Computed values

| formula | space group | case | theory | remark | result | measured |
|---|---|---|---|---|---|---|
| MnAu2 | I4/mmm | - | DFT (PBE) | - | DOS within ~0.2 eV of EF 0.328 states/eV per atom; Fermi velocity averaged over the Fermi surface 7.977 10⁵ m/s; spin polarization near EF -4.16 %; largest single-site spin moment (m_max) 3.799 μ_B | ordered moment 3.5 μB (for Mn) |
| MoSi2-type Hf2Cu | I4/mmm | +1.6% biaxial strain in the (001) plane | DFT (PBEsol) | - | volume per atom 18.2 Å³/atom | unstrained Hf2Cu (I4/mmm): volume 18.64 Å³/atom (diffraction) |
| KLaHf2O6 | I-42m | - | r2SCAN meta-GGA | doubtful | CBM effective mass 2.07 m0 | - |
| Cs2AuPCl6 | P4/mmm | - | PET-MAD-S 1.6 (machine-learned potential) | - | volume per atom 27.8 Å³/atom | - |
| GaAlNP | R3m | - | DFT-LDA | - | volume per atom 15.1 Å³/atom | - |
| Fe2Co2N | P4/mmm | at 7.5 GPa | DFT (PBE) | - | volume change -3.343 % | - |
| CuZnO2 | F-43m | - | DFT-LDA | doubtful: it includes the strain energy of another functional's geometry | formation enthalpy -1.13 eV per atom | - |
| ordered MgTi0.5Hf0.5O3 | R3 | - | DFT (PBEsol) | - | lowest Γ-point phonon frequency excluding acoustic modes (imaginary reported as negative) 168.4 cm-1; direction-averaged optical dielectric constant 4.362; polarization-averaged long-wavelength refractive index 2.089; linear birefringence (e-ray index minus o-ray index) -0.211 | - |
| PtS2 | P-3m1 | - | GFN1-xTB (tight binding) | - | lowest Γ-point phonon frequency excluding acoustic modes (imaginary reported as negative) -249.4 cm-1 | - |
| Li2CuO2 | C2/c | [100] axis strained uniaxially by -1% | DFT (PBEsol) | - | theoretical Eg 0.00 eV | - |
| Zr5TiN6 | C2/m | - | DFT (PBEsol) | - | a-axis lattice constant 10.07 Å; lattice constant b 4.513 Å; length of lattice vector c 6.373 Å; density ρ 7.108 g/cm3; average nearest-neighbor distance 2.224 Å; cell angle beta (conventional cell) 108.4 ° | - |
| zinc-blende ZnS | F-43m | -1% uniaxial strain along [110] | HSE06@PBE | - | theoretical direct gap Eg,dir 3.131 eV | ZnS (sphalerite, F-43m): band gap 3.8 eV (p-type) |